Calculated properties

At the r²SCAN level, Cd2Fe3Si (R-3m) (+0.8% biaxial strain in the (0001) plane) (remark: without LO-TO splitting) shows an ω_max(Γ) of 412 cm⁻¹.
According to r²SCAN, tetragonal Al2BiSb (No. 122) (remark: without LO-TO splitting) has an ω_max(Γ) of 332 cm⁻¹.
At the PET-MAD-S 1.6 (machine-learned potential) level, cubic AsBr3Sr3 (No. 221) (remark: without LO-TO splitting) shows an ω_max(Γ) of 151 cm⁻¹.
At the GGA-PBEsol level, rhombohedral HgSTe3Zn3 (No. 160) (remark: without LO-TO splitting) shows an ω_max(Γ) of 301 cm⁻¹.
At the r²SCAN level, tetragonal aluminium nitride (No. 136) (remark: without LO-TO splitting) shows an ω_max(Γ) of 835 cm⁻¹. In the lab, AlN (F-43m) shows a highest zone-centre phonon of 646 cm⁻¹ (film, infrared spectroscopic ellipsometry).
At the HSE level, LaFeGe3 (I4mm) (remark: without LO-TO splitting) shows an ω_max(Γ) of 312 cm⁻¹.
At the GGA-PBEsol level, rhombohedral CsF2K (No. 166) (remark: without LO-TO splitting) shows an ω_max(Γ) of 242 cm⁻¹.
According to r2SCAN+D3(BJ), rhombohedral S6Sn2V (No. 148) (on the lattice of ZrSn2S6) (remark: without LO-TO splitting) has an ω_max(Γ) of 308 cm⁻¹.
According to r²SCAN, tetragonal AsNbZr (No. 139) (remark: without LO-TO splitting) has an ω_max(Γ) of 280 cm⁻¹.
According to GGA-PBEsol, monoclinic AgAl4Mg (No. 12) (+2.4% biaxial strain in the (001) plane, other dimensions held) (remark: without LO-TO splitting) has an ω_max(Γ) of 288 cm⁻¹.
At the DFT-LDA level, rock-salt burnt lime (remark: without LO-TO splitting) shows an ω_max(Γ) of 291 cm⁻¹. When it is measured, the highest zone-centre phonon is 311 cm⁻¹.
At the HSE level, monoclinic Al3InP2Sb2 (No. 8) (remark: without LO-TO splitting) shows an ω_max(Γ) of 430 cm⁻¹.